MoAl2 (space group P-3m1) by PBEsol (remark: without LO-TO splitting) -> highest phonon wavenumber at q = 0 (without LO–TO splitting) 407 1/cm
CuPt-type copper gallium sulfide by PBE -> volume per atom 17.9 Å^3/atom; vs experimental value: CuGaS2 (I-42d): volume = 18.75 Å³/atom (diffraction)
GeSi2 (space group I-4m2) by MACE-MPA-0 (machine-learned potential) (remark: without LO-TO splitting) -> highest phonon wavenumber at q = 0 (without LO–TO splitting) 393 1/cm
AlCu2Ag (space group Cmmm) by PBEsol+D3 -> N(E) within ~0.2 eV of E_F 0.287 states/eV per atom, mean Fermi velocity ⟨v_F⟩ 9.746 10⁵ m/s
Sb (space group Pm-3m) by LDA (remark: doubtful) -> N(E) within ~0.2 eV of E_F 0.471 states/eV per atom
kesterite Cu2ZnSnSe4 (space group I-4), +1% uniaxial strain along [110] by PET-OMAD-S (machine-learned potential) -> strain energy E_s 0.445 meV per atom, longitudinal stress in uniaxial tension (+) or compression (−) 0.643 GPa
W2NbTaS8 (space group Pm) by PET-OMAD-S (machine-learned potential) (remark: without LO-TO splitting) -> highest phonon wavenumber at q = 0 (without LO–TO splitting) 459 1/cm
FeNiB (space group Fmmm), -1% biaxial strain in the (010) plane by optB88-vdW -> N(E) within ~0.2 eV of E_F 0.829 states/eV per atom, spin polarisation near the Fermi level -10.94 %, max. atomic spin moment m_s 1.689 μB
Al2Zr5C3 (space group R-3m) by SevenNet-l3i5 (machine-learned potential) -> ΔH_f -0.73 eV atom⁻¹
MoReO6 (space group P4212), (100) plane strained biaxially by -3% by PBEsol -> calculated bandgap energy 0.00 eV
In2TeSe (space group R3m) by PET-OMAD-S+D3(BJ) (machine-learned potential) (remark: without LO-TO splitting) -> highest phonon wavenumber at q = 0 (without LO–TO splitting) 214 1/cm
Ge3Si (space group P3m1) by B3PW91 -> calculated bandgap energy 1.13 eV
alpha-tin (space group Fd-3m), under uniaxial strain of +1.6% in the [001] direction by PBEsol -> calculated density 5.654 g cm⁻³, mean distance to the closest neighbouring atom 2.830 Å, shortest Sn–X distance (X in the first shell) 2.830 Å, longest Sn–neighbour distance in the first coordination sphere 2.830 Å, average lateral strain -0.530 %; vs experimental value: unstrained Sn (α (gray), Fd-3m): density = 5.77 g/cm³ (293 K)
Al2Sc5N7 (space group C2/m) by MS2 -> harmonic mean of the directional hole effective masses 0.408 mₑ
MgCd2ZnO4 (space group P3m1) by HSE06@PBE -> calculated E_g^dir 1.767 eV
beta-diplatinum silicide, under uniaxial strain of +1.2% in the [0001] direction by LDA (VWN) -> N(E) within ~0.2 eV of E_F 0.211 states/eV per atom